We ran PET-OMat-S (machine-learned potential) on hexagonal diamond Si (P63/mmc) (-3.6% biaxial strain in the (11-20) plane) and found that its volume is 19.4 Å3/atom. Experiment gives unstrained Si (Fd-3m) a volume of 20.02 Å³/atom (298 K, diffraction).

When the Co-Al compound Co₂Al₃ (P-3m1, no. 164) (+2% biaxial strain in the (11-20) plane) is calculated with MACE-MPA-0 (machine-learned potential), the volume is 14.0 Å3/atom.

When the Ta-W compound Ta₇W (Cmmm, no. 65) (-1% uniaxial strain along [100]) is calculated with GGA-PBEsol, the volume is 17.3 Å3/atom.

We ran rVV10 on SnPbCd₂Br₄I₄ (P-1, no. 2) (+2.25% biaxial strain in the (100) plane) and found that its volume is 37.0 Å3/atom.